Computed values

As measured, HgSe (α, F-43m) has a formation enthalpy of -57 kJ/mol, or -0.295 eV/atom (298.15 K, evaluated from vapour pressure, emf and solubility data). LDA predicts that tetragonal HgSe (P4<sub>2</sub>/mnm, no. 136) has a ΔE<sub>f</sub> of -0.15 eV/atom.
PBEsol gives Al2AsSb (C222) a softest optical mode frequency at q = 0 (negative if unstable) of 67.21 1/cm.
HISS gives tetragonal Al<sub>3</sub>PdSr (I4mm, no. 107) ([001], [110] shear strain component = +2.25%) a softest optical mode frequency at q = 0 (negative if unstable) of 107.1 1/cm.
HSE06 predicts that trigonal PbAlO<sub>3</sub> (P-31m, no. 162) (uniaxial strain ∥ [11-20]: +0.5%) has a calculated minimum vertical band gap of 1.421 eV, a strain energy of 0.205 meV atom⁻¹ and a uniaxial tensile stress (negative in compression) of 0.896 GPa.
GW (G0W0 from PBEsol) gives trigonal ordered ScIn<sub>0.5</sub>Ga<sub>0.5</sub>O<sub>3</sub> (P-3m1, no. 164) (under 3 GPa pressure) a calculated minimum vertical band gap of 3.694 eV.
r2SCAN gives monoclinic ScYSe<sub>2</sub>O<sub>6</sub>F<sub>2</sub> (Pm, no. 6) (remark: doubtful) a directional harmonic mean hole mass ⟨1/m<sub>h</sub>*⟩⁻¹ of 2.000 m₀.
PET-OMat-S (machine-learned potential) predicts that cubic PbRhTiLi (F-43m, no. 216) (uniaxial strain ∥ [001]: +1%) has a strain energy of 0.335 meV atom⁻¹ and a uniaxial tensile stress (negative in compression) of 0.675 GPa.
As measured, Sb2Te2Se (R-3m) has a bulk modulus of 44 GPa (powder, high-pressure X-ray diffraction). PET-OMat-S (machine-learned potential) gives monoclinic Sb<sub>2</sub>Te<sub>2</sub>Se (P2<sub>1</sub>/m, no. 11) a compression modulus of 25 GPa.
As measured, HfS2 (1T, P-3m1) at ambient pressure has a highest zone-centre phonon of 340.2 cm⁻¹ (300 K, Raman scattering). rVV10 predicts that 1T-HfS<sub>2</sub> (under 2 GPa pressure) (remark: without LO-TO splitting) has a maximum zone-center phonon frequency (no LO-TO splitting) of 334 1/cm.
optB86b-vdW gives orthorhombic Cu<sub>2</sub>GeTe<sub>3</sub> (Imm2, no. 44) (uniaxial strain ∥ [001]: -1.5%) a density of states within about 0.2 eV of the Fermi energy of 0.184 states/eV per atom.
LDA predicts that monoclinic ScYK<sub>2</sub>Te<sub>4</sub> (P2/m, no. 10) has a directional harmonic mean hole mass ⟨1/m<sub>h</sub>*⟩⁻¹ of 0.271 m₀.
PBEsol predicts that tetragonal Pb<sub>2</sub>GeS<sub>2</sub>Se (I4/mmm, no. 139) (remark: without LO-TO splitting) has a maximum zone-center phonon frequency (no LO-TO splitting) of 164 1/cm.
HISS gives InGa2B2N5 (R3m) (at 1.5 GPa) a calculated E<sub>g</sub> of 3.04 eV.
SCAN+rVV10 gives rhombohedral ordered Ga<sub>0.5</sub>Al<sub>0.5</sub>N (R3m, no. 160) a calculated E<sub>g</sub> of 3.00 eV.
LDA (VWN) gives orthorhombic CoSi (Pnma, no. 62) (biaxially strained by +2.4% in the (001) plane, cell otherwise fixed) a density of states within about 0.2 eV of the Fermi energy of 0.675 states/eV per atom.
PBEsol gives tetragonal Al<sub>2</sub>InMn (I4/mmm, no. 139) a longitudinal acoustic velocity (polycrystalline average) of 5.093 km/s, a polycrystalline transverse sound velocity of 2.552 km/s and an elastic Debye temperature θ<sub>D</sub> of 341.0 K.
PBEsol predicts that BeZn2CdSeTe3 (Pm) (at 2 GPa) has a mean atomic volume of 25.5 Å³/atom.
Experiment gives GaAgSe2 (I-42d) a volume of 24.26 Å³/atom (diffraction). r²SCAN+D3(BJ)-ATM gives chalcopyrite GaAgSe<sub>2</sub> a mean atomic volume of 24.6 Å³/atom.
PBEsol gives orthorhombic ordered LaIn<sub>0.5</sub>Ga<sub>1.5</sub>Al<sub>2</sub> (Amm2, no. 38) (uniaxial strain ∥ [001]: -0.8%) (remark: without LO-TO splitting) a maximum zone-center phonon frequency (no LO-TO splitting) of 295 1/cm.
GFN1-xTB (tight binding) predicts that wurtzite GaAs (P63mc) (+3% biaxial strain in the (11-20) plane) has a strain energy of 14.90 meV atom⁻¹ and an avg. in-plane stress (+ = tension) of 3.205 GPa.
LDA predicts that Ga3NPAs (Imm2) (remark: doubtful: it includes the strain energy of another functional's geometry) has a ΔE<sub>f</sub> of -0.33 eV/atom.
GLLB-SC gives hexagonal MoN<sub>2</sub> (P6<sub>3</sub>/mmc, no. 194) (uniaxial strain ∥ [1-100]: +0.8%) a calculated minimum vertical band gap of 1.659 eV.
r2SCAN predicts that orthorhombic BiAuOSe (Cmme, no. 67) (cell parameters taken from AuBiOS) has a softest optical mode frequency at q = 0 (negative if unstable) of 17.87 1/cm.
DD-r²SCANH gives tetragonal ordered Rb<sub>0.5</sub>K<sub>0.5</sub>LiTe (P4mm, no. 99) a calculated E<sub>g</sub> of 3.99 eV.